First-principles data

| compound | symmetry | system | experiment | method | remark | result |
|---|---|---|---|---|---|---|
| SnCsClI2 | #47 | -1% uniaxial strain along [010] | - | PBE | - | m_h* (harmonic average over directions) 0.377 mₑ |
| PbMgN2 | #156 | at 12 GPa | - | SCAN | - | average volume per atom 14.1 Å^3/atom |
| Fe5CoSe6 | P-3m1 | +0.75% uniaxial strain along [11-20] | - | PBE | - | net spin moment 1.06 Bohr magnetons per atom |
| HfSTe | P63mc | - | - | MACE-MPA-0 (machine-learned potential) | doubtful: it includes the strain energy of another functional's geometry | E_form -1.02 eV atom⁻¹ |
| InPN2 | P3m1 | - | - | PBEsol | - | volumetric mass density 5.030 g/cm3; average nearest-neighbor distance 1.802 angstrom; a-axis lattice constant 2.969 angstrom; c-axis lattice parameter 7.516 angstrom; average distance from the P site to the atoms in its nearest-neighbour shell 1.544 angstrom |
| AgNi | #166 | - | - | EAM (force field) | - | lowest zone-centre optic mode frequency (negative when imaginary) 94.09 cm-1 |
| Al8As7Sb | Pm | -2.4% uniaxial strain along [010] | - | GFN1-xTB (tight binding) | - | total energy per atom referenced to zero strain 3.114 meV per atom; stress along the uniaxial loading direction (positive for tension) -1.985 GPa |
| BaCuO2 | Cmmm | - | - | MACE-MPA-0 (machine-learned potential) | - | lowest zone-centre optic mode frequency (negative when imaginary) 61.03 cm-1 |
| Pb9Si | #160 | - | - | PBE+D3(BJ) | doubtful: it includes the strain energy of another functional's geometry | E_form 0.42 eV atom⁻¹ |
| WMo3S8 | Pmm2 | - | - | GFN1-xTB (tight binding) | doubtful: it relaxed to a cell whose proportions differ from the given one's by over 8% | average volume per atom 17.6 Å^3/atom |
| SnSi5C4Ge2 | #8 | +1.5% biaxial strain in the (010) plane | - | SevenNet-l3i5 (machine-learned potential) | - | total energy per atom referenced to zero strain 4.765 meV per atom; mean in-plane stress (negative in compression) 3.458 GPa |
| AuF | I4/mmm | - | - | r2SCAN+D3(BJ) | - | average Fermi velocity 1.921 10⁵ m/s |
| Si5Ge3 | #215 | -0.75% uniaxial strain along [110] | - | r2SCAN | - | lowest zone-centre optic mode frequency (negative when imaginary) 107.1 cm-1 |
| lanthanum orthoniobate | #115 | on the lattice of YNbO4 | - | r2SCAN | - | lowest zone-centre optic mode frequency (negative when imaginary) -231.5 cm-1 |
| GaIn3PAs3 | #6 | -1.2% biaxial strain in the (100) plane | - | PET-MAD-S 1.6+D3(BJ) (machine-learned potential) | - | average volume per atom 25.6 Å^3/atom |
| SnGe | P3m1 | +2.4% biaxial strain in the (0001) plane, other dimensions held | - | GFN1-xTB (tight binding) | - | total energy per atom referenced to zero strain 12.17 meV per atom; mean in-plane stress (negative in compression) 2.613 GPa |
| InHF2 | #123 | - | - | LDA | - | E_form -1.72 eV atom⁻¹ |
| In2AlAsBi2 | P3m1 | at 2 GPa | - | PET-OMAD-S (machine-learned potential) | - | average volume per atom 31.1 Å^3/atom |
| Sc3GaN4 | R-3m | +1.5% uniaxial strain along [11-20] | - | PET-OMat-S+D3(BJ) (machine-learned potential) | - | average volume per atom 10.9 Å^3/atom |
| NiAgSb2 | #164 | - | - | PBE | - | density of states within about 0.2 eV of the Fermi energy 0.374 states/eV per atom; average Fermi velocity 7.143 10⁵ m/s |
| Ga3InN2Sb2 | #8 | - | - | MACE-MPA-0 (machine-learned potential) | - | E_form 0.00 eV atom⁻¹ |
| Al3GaO6 | #8 | - | - | PW91 | - | average volume per atom 10.1 Å^3/atom |
| zinc-blende GaSb | F-43m | - | Knoop hardness = 450 kgf/mm² (300 K), longitudinal speed of sound = 4.26 km/s (298 K), transverse speed of sound = 2.52 km/s, Debye temperature = 269 K (from the low-temperature elastic constants, on a single crystal) | PBE | - | Vickers hardness predicted by an empirical model 4.387 GPa; longitudinal acoustic velocity (polycrystalline average) 3.970 km s⁻¹; polycrystalline transverse sound velocity 2.341 km s⁻¹; Debye temperature from elastic constants 248.6 K |
| defect chalcopyrite zinc indium selenide | - | -1% biaxial strain in the (001) plane | unstrained ZnIn2Se4 (I-4): volume = 26.60 Å³/atom (diffraction) | PBEsol | - | average volume per atom 26.2 Å^3/atom |